Calculated properties

W-Ni-Ir compound WNi₅Ir₄ in P1̄, triclinic by r2SCAN → average Bader charge of W 1.16 e, average Bader charge of Ni 0.17 e, average Bader charge of Ir -0.50 e
Rb2LiAlBr6 in P-3m1 by r2SCAN+rVV10 shifted to the HSE06 gap → static index of refraction (electronic only) 1.79, high-frequency dielectric constant 3.21, n(589 nm) 1.83, long-wavelength Δn 0.003, birefringence value (Δn) at λ = 589 nm 0.004, Abbe number 36
La-Cr-Al compound LaCrAl₁₁ in C2/m, monoclinic by r2SCAN → C46 -9.8 GPa
Ti-V-Ga compound TiV₂Ga₃ in Cmmm, orthorhombic by r2SCAN → K_0 122 GPa
FeCu3 in R-3m by r2SCAN → Drude plasma frequency 7.07 eV, v_F,rms 7.02 ×10⁵ m/s, interconnect figure of merit ρλ 8.13 ×10⁻¹⁶ Ω m², smallest intraband plasma frequency 6.40 eV, ħω_p (max) 7.38 eV, ρλ product along the best axis 7.28 ×10⁻¹⁶ Ω m²
AcAl₃(BO₃)₄ in R32, rhombohedral by r2SCAN → energy above hull (E_hull) 23 meV atom⁻¹, cohesive energy of the solid 6.71 eV per atom, ρ 4.73 g/cm³, SOC-corrected formation energy -3.048 eV per atom
C₁₀H₁₆N₆O₄S in P1̄, triclinic by r2SCAN+rVV10 → average Bader charge of C 0.49 e, average Bader charge of H 0.32 e, average Bader charge of O -1.37 e, average Bader charge of N -1.33 e, average Bader charge of S 3.37 e
Sr₂Sn(OH)₈ in P2₁/c, monoclinic by r2SCAN → energy offset between the first and second valence bands 0.00 eV
Sc-Ta-Rh compound ScTaRh₆ in Fm3̄m, cubic by r2SCAN → 400–700 nm absorption cross section per volume of a sphere in water in the small-particle limit 9.9 μm²/μm³, 700–1350 nm absorption cross section per volume of a sphere in water in the small-particle limit 3.1 μm²/μm³
Ni-Ru-Al compound Ni₅RuAl₆ in Cmmm, orthorhombic by r2SCAN → distance between the nearest nickel and aluminum atoms 2.46 Å, distance between the nearest ruthenium and aluminum atoms 2.52 Å
Y3Ru2Ge7 in Cmmm by r2SCAN → bare intraband plasma frequency ħω_p 3.52 eV, minimum unscreened plasma energy over polarizations 2.08 eV, lowest volume plasmon energy E_p 16.80 eV, solar-weighted absorptance of an optically thick sample 42 %, daylight transmission at 10 nm thickness 23 %, energy width ΔE of the hyperbolic window 0.00 eV
Ba6SbS2Cl3 in C2/m, 121Sb Mössbauer spectrum by r2SCAN+rVV10 → Sb Mössbauer isomer shift with respect to InSb 1.13 mm/s, Sb Mössbauer quadrupole coupling constant e²qQ -1.39 mm/s, zz component of the Sb electric-field-gradient tensor in its principal axis system 3.17 ×10²¹ V/m², η_Q(Sb) 0.12
Ba₂Ca₂Sb₂F in I4/mmm, tetragonal by r2SCAN+rVV10 → bare intraband plasma frequency ħω_p 1.34 eV, minimum unscreened plasma energy over polarizations 1.12 eV, lowest volume plasmon energy E_p 9.48 eV, interband absorption edge 0.41 eV, solar-weighted absorptance of an optically thick sample 71 %, daylight transmission at 10 nm thickness 53 %
FeAuO3 in C2/m by r2SCAN+U → energy above hull (E_hull) 118 meV atom⁻¹, ρ 8.03 g/cm³, SOC-corrected formation energy -0.880 eV per atom
Mn-Ni-Zn compound Mn₃Ni₄Zn in R3̄m, rhombohedral by r2SCAN → calculated bandgap energy 0.00 eV
Sc-Cu compound Sc₅Cu₂ in C2/c, monoclinic by r2SCAN → average volume per atom 20.6 A^3/atom
SrLaAl3O7 in Cmm2 by r2SCAN → C44 51.8 GPa, C55 46.1 GPa, C66 60.3 GPa
ordered Ba₀.₅Ca₀.₅Rh₂ in F4̄3m, cubic by r2SCAN → average Bader charge of Ba 1.07 e, average Bader charge of Ca 1.36 e, average Bader charge of Rh -0.61 e
Ti-Rh-Zn compound Ti₄Rh₂Zn₃ in C2/m, monoclinic by r2SCAN → distance between the nearest titanium and rhodium atoms 2.47 Å, distance between the nearest titanium and zinc atoms 2.67 Å, distance between the nearest rhodium and zinc atoms 2.71 Å
o-CsCu₅S₃ by r2SCAN → average volume per atom 18.7 A^3/atom [experiment: volume = 18.95 Å³/atom (diffraction)]
Sr₂NiReO₆ (strontium nickel rhenium oxide) in I4/m, tetragonal by HSE06 → largest eigenvalue of the hole effective mass tensor 1.7 m_e, hole density-of-states effective mass 1.0 m_e, effective density of states in the valence band at 300 K 2.5e+19 cm^-3
Fr₂Cd₂Te₂S in C2/m, monoclinic by r2SCAN+rVV10 → energy above hull (E_hull) 11 meV atom⁻¹, ρ 5.99 g/cm³, SOC-corrected formation energy -0.968 eV per atom
GeO₂ (germanium dioxide) in C2/c, monoclinic by r2SCAN → average volume per atom 13.1 A^3/atom [experiment: GeO2 (P42/mnm): volume = 9.23 Å³/atom (diffraction)]
V-Fe-Co-Ga compound VFeCo₄Ga₂ in R3̄m, rhombohedral by r2SCAN → average Bader charge of V 1.03 e, average Bader charge of Fe 0.38 e, average Bader charge of Co -0.41 e, average Bader charge of Ga 0.11 e